Formula, Symmetry, Case, Theory, Result, observed
hexagonal TiNbAlC, "P-6m2, hexagonal", "Ge replacing Al (Ge(Al)) (next to 6 Al and 6 Ti), 1 out of 8", DFT-PBEsol, unit cell dimension a 3.052 Å; unit cell dimension c 13.71 Å; mean distance between the dopant and its 12 nearest neighbours 2.934 Å; atomic volume change ΔΩ/Ω_0 -0.559 %, -
delta-Al3Ni2, -, "Ga replacing Al (Ga(Al)) (6-fold site), 1 out of 18", DFT-PBE, unit cell dimension a 4.034 Å; unit cell dimension c 4.935 Å; mean distance between the dopant and its 6 nearest neighbours 2.441 Å; atomic volume change ΔΩ/Ω_0 0.230 %, -
monoclinic In3AlN4, "Pm, monoclinic", "Si replacing Al (Si(Al)), 1 out of 4", DFT-r2SCAN, unit cell dimension a 5.570 Å; unit-cell parameter b 3.402 Å; unit cell dimension c 5.981 Å; mean distance between the dopant and its 4 nearest neighbours 1.808 Å; atomic volume change ΔΩ/Ω_0 -0.105 %, -
aluminium nitride (AlN), -, -, DFT-PBE, unit cell dimension a 3.130 Å; unit cell dimension c 5.018 Å, "a = 3.112 Å (wurtzite, 300 K)"
monoclinic In3Ga3P2Sb4, "P2, monoclinic", -, DFT-PBE, unit cell dimension a 6.170 Å; unit-cell parameter b 6.230 Å; unit cell dimension c 9.785 Å, -
trigonal TiTaNb4N6, "P3m1, trigonal", "C replacing N (C(N)) (site 1 of 6), doped with 5.56% carbon", DFT-r2SCAN, unit cell dimension a 2.950 Å; unit cell dimension c 17.07 Å; mean distance between the dopant and its 6 nearest neighbours 2.196 Å; atomic volume change ΔΩ/Ω_0 0.396 %, -
NbRuSb half-Heusler, -, -, DFT-r2SCAN, unit cell dimension a 6.162 Å; calculated density 8.965 g cm⁻³; mean distance to the closest neighbouring atom 2.668 Å; minimum interatomic distance 2.668 Å, a = 6.137 Å (experimental value quoted from Evers et al.)
NiFeSb, R3m, "Co substituting for Ni, 1 in 8", DFT-r2SCAN, unit cell dimension a 4.082 Å; unit cell dimension c 10.26 Å; mean distance between the dopant and its 8 nearest neighbours 2.506 Å; atomic volume change ΔΩ/Ω_0 -0.071 %, -
rhombohedral Ga2NAs, "R3m, rhombohedral", -, DFT-PBE, unit cell dimension a 3.633 Å; unit cell dimension c 18.25 Å, -
monoclinic ScAl3N4, "Cm, monoclinic", -, DFT-PBE, unit cell dimension a 11.66 Å; unit-cell parameter b 3.227 Å; unit cell dimension c 5.630 Å; calculated density 3.258 g cm⁻³; mean distance to the closest neighbouring atom 1.925 Å; β (conventional cell) 118.9 °, -
orthorhombic Ir2Rh3NiAl6, "Pmmm, orthorhombic", -, DFT-PBE, unit cell dimension a 2.994 Å; unit-cell parameter b 4.237 Å; unit cell dimension c 12.68 Å; calculated density 9.435 g cm⁻³; mean distance to the closest neighbouring atom 2.569 Å; mean Ir–neighbor distance (8 nearest neighbors) 2.609 Å, -
orthorhombic SnGe, "Imm2, orthorhombic", "As replacing Ge (As(Ge)) (site 3 of 5), 1 out of 15", DFT-r2SCAN, unit cell dimension a 4.377 Å; unit-cell parameter b 4.330 Å; unit cell dimension c 30.66 Å; mean distance between the dopant and its 4 nearest neighbours 2.647 Å; atomic volume change ΔΩ/Ω_0 0.699 %, -
rhombohedral GeSb2Se2Te2, "R3m, rhombohedral", -, rev-vdW-DF2, unit cell dimension a 4.146 Å; unit cell dimension c 40.18 Å; calculated density 6.075 g cm⁻³; mean distance to the closest neighbouring atom 2.883 Å; mean layer spacing 13.39 Å, -
monoclinic BiSb3SeTe5, "Cm, monoclinic", -, PBE+D3(BJ), unit cell dimension a 7.376 Å; unit-cell parameter b 4.253 Å; unit cell dimension c 19.97 Å, -
diarsenic tritelluride (As2Te3), -, "Se replacing As (Se(As)) (6-fold site) in a sheet, 1 out of 12", DFT-PBEsol, unit cell dimension a 4.046 Å; unit-cell parameter b 9.993 Å; thickness d from the bottommost to the topmost atom 5.908 Å; mean distance between the dopant and its 6 nearest neighbours 2.859 Å; ΔA_atom/A_atom 1.558 %, -
cubic perovskite caesium cadmium fluoride, "Pm-3m, cubic", -, DFT-PBE, unit cell dimension a 4.547 Å; calculated density 5.338 g cm⁻³; mean distance to the closest neighbouring atom 2.462 Å; mean Cd–neighbor distance (6 nearest neighbors) 2.274 Å, "a = 4.467 Å (cubic perovskite, 300 K, synchrotron powder x-ray diffraction), density 5.639 g/cm³ (perovskite (cubic), 298 K, X-ray)"
tetragonal GeSc2S4, "I-4m2, tetragonal", -, DFT-PBEsol, unit cell dimension a 5.186 Å; unit cell dimension c 10.34 Å; calculated density 3.473 g cm⁻³; mean distance to the closest neighbouring atom 2.535 Å; minimum interatomic distance 2.514 Å, -
monoclinic In2GaAlO6, "Cm, monoclinic", "Si replacing In (Si(In)) (4-fold site), 1 out of 6", DFT-PBEsol, unit cell dimension a 12.61 Å; unit-cell parameter b 3.170 Å; unit cell dimension c 5.941 Å; mean distance between the dopant and its 4 nearest neighbours 1.652 Å; atomic volume change ΔΩ/Ω_0 0.455 %, -
tetragonal SiGe, "I-4m2, tetragonal", "C replacing Ge (C(Ge)) (next to 2 Ge and 2 Si), -0.8% (001) epitaxial strain, dopant fraction 1/15", DFT-PBEsol, unit cell dimension a 3.891 Å; unit cell dimension c 16.35 Å; mean distance between the dopant and its 4 nearest neighbours 2.027 Å; atomic volume change ΔΩ/Ω_0 -2.702 %, -
tetragonal Ba3Hf2SnO9, "P4/mmm, tetragonal", "N replacing O (N(O)) (site 2 of 4), doped with 5.56% nitrogen", DFT-PBEsol, unit cell dimension a 4.149 Å; unit cell dimension c 12.44 Å; mean distance between the dopant and its 2 nearest neighbours 2.105 Å; atomic volume change ΔΩ/Ω_0 0.669 %, -
orthorhombic zirconium(IV) oxide (ZrO2), "Ccce, orthorhombic", "La replacing Zr (La(Zr)), +1.5% (110) epitaxial strain, dopant fraction 1/8", DFT-PBE, unit cell dimension a 5.214 Å; unit-cell parameter b 5.200 Å; unit cell dimension c 5.359 Å; mean distance between the dopant and its 4 nearest neighbours 2.404 Å; atomic volume change ΔΩ/Ω_0 2.464 %, -
Au2ZnSiO4, P-3m1, -, DFT-PBE, unit cell dimension a 2.835 Å; unit cell dimension c 16.60 Å, -
trigonal B2AlAsSb2, "P3m1, trigonal", "Se replacing Sb (Se(Sb)) (4-fold site), 1 out of 8", DFT-PBEsol, unit cell dimension a 3.787 Å; unit cell dimension c 9.378 Å; mean distance between the dopant and its 4 nearest neighbours 2.239 Å; atomic volume change ΔΩ/Ω_0 -1.337 %, -
zinc-blende hafnium(IV) carbide, -, "In replacing Hf (In(Hf)), 1 out of 16", DFT-PBE, unit cell dimension a 5.046 Å; mean distance between the dopant and its 4 nearest neighbours 2.300 Å; atomic volume change ΔΩ/Ω_0 0.344 %, -